Calculated properties

PBE+D3(BJ) run on CaF2 (space group P4/mmm) finished: formation enthalpy = -4.02 eV atom⁻¹ [lab value: CaF2 (Fm-3m): formation enthalpy -1228 kJ/mol (298 K)]
PBE+U run on Al5Eu3Gd2 (space group Pmmn, no. 59) finished: formation enthalpy = -0.28 eV atom⁻¹
optB88-vdW run on Al2B4N5As (space group P3m1) (remark: doubtful: it includes the strain energy of another functional's geometry) finished: formation enthalpy = -0.86 eV atom⁻¹
vdW-DF-cx run on platinum digermanide (space group P6/mmm, no. 191) (remark: doubtful: it includes the strain energy of another functional's geometry) finished: formation enthalpy = 0.23 eV atom⁻¹
DFT-LDA run on MoReTe4 (space group P-6m2) (remark: doubtful: it includes the strain energy of another functional's geometry) finished: formation enthalpy = 0.02 eV atom⁻¹
DFT (PBE) run on CdZr2 (space group I4/mmm, no. 139) finished: formation enthalpy = -0.12 eV atom⁻¹
DFT-LDA run on BaMgHfZrO6 (space group I-4) (remark: doubtful: it includes the strain energy of another functional's geometry) finished: formation enthalpy = -3.50 eV atom⁻¹
DFT (PBEsol) run on TaV3O8 (space group Cmmm) finished: formation enthalpy = -2.59 eV atom⁻¹
r2SCAN meta-GGA run on Cd7Se2Te5 (space group R3m, no. 160) finished: formation enthalpy = -0.60 eV atom⁻¹
r2SCAN meta-GGA run on AlGa2In3P6 (space group Cm, no. 8) (remark: doubtful: it includes the strain energy of another functional's geometry) finished: formation enthalpy = -0.45 eV atom⁻¹
DFT-LDA run on HfSiC2 (space group P63mc, no. 186) finished: formation enthalpy = -0.07 eV atom⁻¹
DFT (PBE) run on AlY2ScO6 (space group P-6m2, no. 187) finished: formation enthalpy = -3.38 eV atom⁻¹
PET-OMat-S (machine-learned potential) run on CdMnSSe (space group Cm) (remark: doubtful) finished: formation enthalpy = -0.54 eV atom⁻¹
PET-OMAD-S (machine-learned potential) run on CdSnS2 (space group P4/mmm, no. 123) finished: formation enthalpy = -0.49 eV atom⁻¹
DFT (PBEsol) run on rock-salt SnP (space group Fm-3m) finished: formation enthalpy = -0.08 eV atom⁻¹
DFT (PBE) run on Al2Ni5Fe4Sc (space group P4/mmm, no. 123) finished: formation enthalpy = -0.27 eV atom⁻¹
rSCAN run on cobalt niobate (space group P42/mnm, no. 136) (remark: doubtful: it includes the strain energy of another functional's geometry) finished: formation enthalpy = -2.43 eV atom⁻¹
RPBE run on Ru4PbSi3 (space group R3) finished: formation enthalpy = -0.17 eV atom⁻¹
PET-OMat-S (machine-learned potential) run on Ir3Nb2Li3B (space group R3m, no. 160) finished: formation enthalpy = -0.17 eV atom⁻¹
MACE-MPA-0 (machine-learned potential) run on PtPdGeSi (space group Pm, no. 6) finished: formation enthalpy = -0.54 eV atom⁻¹
DFT (PBEsol) run on FeAuTe2 (space group Cm, no. 8) finished: formation enthalpy = 0.16 eV atom⁻¹
r2SCAN meta-GGA run on Sn3SrBa2O9 (space group P4/mmm, no. 123) finished: formation enthalpy = -2.49 eV atom⁻¹
PET-OMat-S (machine-learned potential) run on GeBi2Se2Te2, 2D slab finished: formation enthalpy = -0.25 eV atom⁻¹
WC run on Ti2WTa4C7 (space group Cm, no. 8) (remark: doubtful: it includes the strain energy of another functional's geometry) finished: formation enthalpy = -0.73 eV atom⁻¹
SevenNet-0 (machine-learned potential) run on LaYO3 (space group P3m1) finished: formation enthalpy = -3.47 eV atom⁻¹
PBE+D3(BJ) run on ordered In0.5Ga0.5Se (space group P63mc, no. 186) finished: formation enthalpy = -0.49 eV atom⁻¹
PBE+D3 run on Sb2STe2 (space group R3m, no. 160) finished: formation enthalpy = -0.15 eV atom⁻¹
DFT (PBE) run on Zn2PbO4 (space group Fd-3m) finished: formation enthalpy = -1.11 eV atom⁻¹
DFT (PBEsol) run on Co3Fe5 (space group Im-3m, no. 229) finished: formation enthalpy = -0.05 eV atom⁻¹
vdW-DF-C09 run on MgKCsSe2 (space group P-4m2, no. 115) finished: formation enthalpy = -1.01 eV atom⁻¹
optB88-vdW run on TiMo (space group Cmmm) finished: formation enthalpy = -0.11 eV atom⁻¹
r2SCAN meta-GGA run on PtSi (space group P63/mmc) finished: formation enthalpy = -0.59 eV atom⁻¹ [lab value: PtSi (Pnma): formation enthalpy -120 kJ/mol, or -0.62 eV/atom (298.15 K)]